At the r2SCAN level, A-site-ordered perovskite SrCu₃Ru₄O₁₂ shows a ΔE_f of -1.28 eV per atom.
According to r2SCAN, the (331) surface of MnCu4Sn [F-43m] has a specific surface energy of 1.47 J/m².
According to r2SCAN, orthorhombic Sr₃Ni₇N₄ [Immm, no. 71] has a shear modulus of elasticity of 43 GPa and an E of 113 GPa.
At the r2SCAN+rVV10 level, NaTeF5 [Pbcm] shows a net spin moment of 0.00 μB/atom.
According to r2SCAN, hexagonal BaTaO₃ [P6₃/mmc, no. 194] has a ΔE_f of -3.06 eV per atom.
According to r2SCAN, triclinic BiZrO₄ [P1̄, no. 2] has a ΔE_f of -2.38 eV per atom.
According to r2SCAN+rVV10, the (101̄2) face of hexagonal BI₃ [P6₃/m, no. 176] has a specific surface energy of 0.12 J/m².
According to r2SCAN, NbNiB2 [Pnma] has a shear modulus of elasticity of 188 GPa and an E of 463 GPa.
At the r2SCAN level, rhombohedral MgZr₃Fe₈ [R3m, no. 160] shows an incompressibility of 132 GPa.
According to r2SCAN, the (321) face of cubic Sm₃Au₃Bi₄ [I4̄3d, no. 220] (remark: may be polar) has a specific surface energy of 0.87 J/m².
At the r2SCAN+U level, orthorhombic FeAsO₃ [Pnma, no. 62] shows a spontaneous weak-ferromagnetic magnetisation μ_0M of 9.3 mT.
At the r2SCAN level, cubic Pb₂MgWO₆ [Fm3̄m, no. 225] shows an incompressibility of 147 GPa.
At the rev-vdW-DF2 level, rhombohedral Sc₂PbS [R3m, no. 160] shows a ΔE_f of -1.24 eV per atom.
According to r2SCAN, rhombohedral In₂Ti₅N₃ [R3̄m, no. 166] has a density ρ of 6.37 g/cc, an energy above the convex hull of competing phases of 12 meV per atom, a cohesive energy of 5.61 eV per atom and an electronic DOS g(E_F) of 0.59 per eV per atom.
At the r2SCAN level, the (100) surface of orthorhombic Sr2Ge [Pnma] shows a specific surface energy of 0.61 J/m².
Measurements on NdMn7O12 (monoclinic quadruple perovskite I2/m, C2/m) find an ordered moment of 3.73 μB (for Mn, 1.5 K, neutron powder diffraction). According to r2SCAN, cubic NdMn₇O₁₂ [Im3̄, no. 204] (remark: 4f moments left out) has a maximum atomic magnetic moment μ_max of 3.42 μB, a spontaneous magnetization of 1.59 T, an abs((N_↑ − N_↓)/(N_↑ + N_↓)) at E_F of 100 % and a FM stabilisation energy against the most favourable competing order of 6 meV per magnetic atom.
At the r2SCAN level, rhombohedral TbFeCl [R3̄m, no. 166] shows a ΔE_f of -1.16 eV per atom.
At the HSE06 level, monoclinic PbY₂F₈ [C2/m, no. 12] shows a calculated VBM–CBM gap of 7.32 eV.
At the r2SCAN+DMFT at 600 K with a fixed double counting level, tetragonal DyCoGa₅ [P4/mmm, no. 123] (remark: 4f levels left out) shows a magnetic-ion contribution to the states at the poorer edge of the DMFT gap (0 if there is no gap or a wide band sets it) of 0.00 %.
At the r2SCAN level, the (213̄0) face of hexagonal Ti₂MnFe₃ [P6₃/mmc, no. 194] shows a work function φ of 3.84 eV.
At the r2SCAN level, orthorhombic ScCoSn [Pnma, no. 62] shows a net spin moment of 0.00 μB/atom.
According to diffusion Monte Carlo on cohesion (with LDA's fixed nodes), Ca5Te4S [Immm] has a DMC cohesive energy of 4.17 eV per atom.
At the r2SCAN level, hexagonal Sc₂InN [P6₃/mmc, no. 194] shows a ΔE_f of -1.33 eV per atom.
At the HSE06 level, RbK2Ag3P2 [R-3m] shows a calculated VBM–CBM gap of 1.70 eV.
According to the RPA on the spins' coupling (on r2SCAN+U's orbitals), orthorhombic MgFeCrO₄ [Imma, no. 74] has a RPA ferromagnetic stabilization energy of -34 meV per magnetic atom.
According to r2SCAN, half-Heusler LiZnAs [F4̄3m, no. 216] has a ΔE_f of -0.63 eV per atom.
At the r2SCAN level, triclinic Na₄FeAl₃O₈ [P1, no. 1] shows a shear modulus of elasticity of 40 GPa and an E of 104 GPa.
According to r2SCAN, monoclinic Ba₅Hg [C2/m, no. 12] has a ΔE_f of -0.21 eV per atom.
According to r2SCAN, triclinic MgS₂O₇ [P1̄, no. 2] has a density ρ of 2.46 g/cc, an energy above the convex hull of competing phases of -72 meV per atom and a cohesive energy of 4.54 eV per atom.
According to r2SCAN, tetragonal LiCaH [P4/nmm, no. 129] has a volume per atom of 21.0 Å³/atom.
At the AFQMC on cohesion (against r2SCAN) level, trigonal BaSr₂O₃ [P3̄m1, no. 164] shows a cohesive energy correction ΔE_coh from AFQMC of -0.10 eV per atom.
According to r2SCAN+rVV10, the (010) face of triclinic CNS₂F₅ [P1̄, no. 2] has a specific surface energy of 0.10 J/m².